First-principles data

Crystal; Symmetry; Case; Method; Remark; Result; experiment
Al2GaP3; Cc; -; DFT-PBEsol; doubtful: it includes the strain energy of another functional's geometry; configurational energy (Imm2 ordering taken as zero) -0.034 meV atom⁻¹; -
SnGe3S4; Pm; +0.5% uniaxial strain along [100]; DFT-PBEsol; -; computed electronic band gap 0.0 eV; Ge0.75Sn0.25S (Pnma): band gap 1.4 eV (nanostructure, diffuse reflectance)
Hf2W2S7Se; Pm; -; LAK; -; N(E) within ~0.4 eV of E_F 0.458 states/eV per atom; -
Li2Co3Ni3C2; P-4m2; on the lattice of Mg2Co3Ni3C2; DFT-r2SCAN; -; "N(E) within ~0.2 eV of E_F 0.630 states/eV per atom; spin polarization near the Fermi level -23.66 %; maximum local spin moment 1.564 μ_B"; -
CoRu7; P4/mmm; uniaxially strained by +1.6% along [001], zero transverse strain; DFT-PBEsol; -; "N(E) within ~0.2 eV of E_F 1.145 states/eV per atom; E_strained − E_unstrained 5.112 meV atom⁻¹; uniaxial stress (+ tensile, − compressive) 8.064 GPa"; -
Eu2STe; P4/mmm; -; LAK; doubtful; "N(E) within ~0.2 eV of E_F 0.387 states/eV per atom; spin polarization near the Fermi level 88.98 %"; -
NbFePb2O6; Pmm2; AFM, alternating (001) planes; HSEsol; -; magnetization M 0.0 μ_B/atom; -
Ni4GeSi3; Pm; biaxially strained by -1.5% in the (001) plane; PET-OMat-S (machine-learned potential); -; "E_strained − E_unstrained 4.169 meV atom⁻¹; mean in-plane normal stress in the tension-positive convention -3.657 GPa"; -
HfWTi2O8; P-4m2; +3% biaxial strain in the (110) plane; DFT-PBEsol; -; maximum local spin moment 0.492 μ_B; -
α-Li2O; -; -; DFT-PBE; -; computed min. direct gap 5.222 eV; -
AlPtMo3Nb3; R3; -; SCAN; -; N(E) within ~0.2 eV of E_F 1.146 states/eV per atom; -
WP; P-6m2; biaxially strained by -1.5% in the (0001) plane; PET-OMat-S (machine-learned potential); -; lowest zone-center optical phonon frequency (negative if imaginary) 368.6 cm⁻¹; -
HgZnSe2; P3m1; +1.6% biaxial strain in the (0001) plane, other dimensions held; Stillinger-Weber (force field); -; "E_strained − E_unstrained 5.862 meV atom⁻¹; mean in-plane normal stress in the tension-positive convention 2.246 GPa"; -
In3AlO6; R3; +1.6% biaxial strain in the (0001) plane; DFT-r2SCAN; -; hole effective mass (harmonic mean over directions) 2.931 mₑ; -
CaHfAg2Sn4; P4/mmm; -0.5% uniaxial strain along [110]; PET-OMat-S (machine-learned potential); -; average volume per atom 23 A^3/atom; -
ScAlSi2O7; C2; -; SevenNet-0 (machine-learned potential); -; bulk modulus B_0 163 GPa; -
TiHf2O6; Immm; same cell size and shape as Hf2ZrO6; DFT-PBE; -; computed min. direct gap 1.575 eV; -
Cu2ZnSnSe4; I-42m; -1.6% biaxial strain in the (001) plane; DFT-PBEsol; -; "a-axis lattice constant 5.575 Å; c-axis length 11.56 Å; ρ_calc 5.797 g/cm³; mean nearest-neighbour distance 2.413 Å; minimum first-shell coordination distance d_min of Se 2.379 Å; largest Se–ligand distance in the first coordination shell 2.581 Å"; unstrained Cu2ZnSnSe4 (stannite, I-42m): a = 5.681, c = 11.34 Å (300 K), density 5.67 g/cm³ (298 K)
β-NaFeO2-type MgSiN2; -; -; PBE+D3(BJ); -; average volume per atom 11 A^3/atom; -
SnSiO4; Cmmm; -; DFT-HSE06; -; computed electronic band gap 3.6 eV; -
Ga2InP3; I-4m2; -; HSE06@PBE; -; computed electronic band gap 2.0 eV; -
ZrHfAl4C5; R3m; biaxially strained by -2% in the (11-20) plane; DFT (LDA); -; N(E) within ~0.4 eV of E_F 0.158 states/eV per atom; -
ThGa; Pnma; -0.75% uniaxial strain along [001]; DFT-r2SCAN; -; "N(E) within ~0.4 eV of E_F 0.827 states/eV per atom; E_strained − E_unstrained 0.557 meV atom⁻¹; uniaxial stress (+ tensile, − compressive) -0.889 GPa"; -
PbTiBr6; -; sheet; DFT-HSE06; -; EA 4.8 eV; -
TiZrS4; I-4m2; -; PW91; doubtful; N(E) within ~0.2 eV of E_F 0.081 states/eV per atom; -
SnCoCu2S4; Fmm2; uniaxial strain ε = +2% along [010]; DFT-PBEsol; -; magnetization M 0.0 μ_B/atom; -
InS; -; sheet, +2.4% biaxial strain in its plane; DFT-PBEsol; -; "E_strained − E_unstrained 7.619 meV atom⁻¹; mean in-plane stress (σ_xx + σ_yy)/2 (negative in compression) 1.795 N/m"; -
InGa3N4; P3m1; +0.5% biaxial strain in the (0001) plane; PBE0@PBE; -; computed min. direct gap 2.270 eV; InGa3N4 (alloy, P63mc): band gap 2.55 eV (film, 105 nm, 295 K, optical transmission)
rocksalt AgCl; -; (001) in-plane biaxial strain of +1%, no out-of-plane cell relaxation; GFN1-xTB (tight binding); -; electron effective mass m* 0.77 mₑ; unstrained AgCl (Fm-3m): electron mass 0.3988 m_e (cyclotron resonance)
HfSSe; P2/m; biaxially strained by +2.25% in the (100) plane; PBE+D3(BJ); -; average volume per atom 24 A^3/atom; -
Ge5Si2C; P3m1; +3% uniaxial strain along [11-20], other dimensions held; DFT-PBEsol; -; "mean nearest-neighbour distance 2.269 Å; minimum first-shell coordination distance d_min of C 2.020 Å; largest C–ligand distance in the first coordination shell 2.309 Å"; -
Al2FeLaO6; I-42m; -; DFT-r2SCAN; not the ground state; formation enthalpy -2.9 eV per atom; -